{"compound": "WS₂", "space_group": "P6̄m2, hexagonal", "system": "at 4.5 GPa", "expt.": "WS2 (single layer, P63/mmc): hole mass 0.4 m_e (monolayer, film, 110 K, ARPES)", "method": "r2SCAN+D3(BJ)", "hole mass (harmonic mean over directions) [m_e]": 0.766}
{"compound": "Cu2ZnCdGa2S6", "space_group": "P1", "system": "-1.2% biaxial strain in the (001) plane", "method": "PBEsol", "mean electron mass [m_e]": 0.12}
{"compound": "Ni₂IrSi₄", "space_group": "R3̄m, rhombohedral", "method": "LDA", "volume [Å³/atom]": 13}
{"compound": "Bi₃Ca₃As₂PS₃", "space_group": "Cm, monoclinic", "method": "PET-MAD-S 1.6 (machine-learned potential)", "bulk modulus [GPa]": 49}
{"compound": "V₅MgO₁₂", "space_group": "C2, monoclinic", "system": "uniaxial [100] strain of +2%", "method": "MACE-MPA-0 (machine-learned potential)", "energy relative to the unstrained cell [meV/atom]": 0.881, "uniaxial stress, positive in tension [GPa]": 1.007}
{"compound": "C2H8N2", "space_group": "P21/c", "system": "at 1 GPa", "method": "LDA", "remark": "doubtful", "hole mass (harmonic mean over directions) [m_e]": 1.349}
{"compound": "ZnMn₃SeTe₃", "space_group": "P3m1, trigonal", "method": "r2SCAN", "largest spin moment on one atom [μB]": 4.491, "median energy of the optical transitions [eV]": 4.955}
{"compound": "MnLaSiN", "space_group": "P4/nmm, tetragonal", "system": "spin-restricted", "method": "r2SCAN", "volume [Å³/atom]": 15}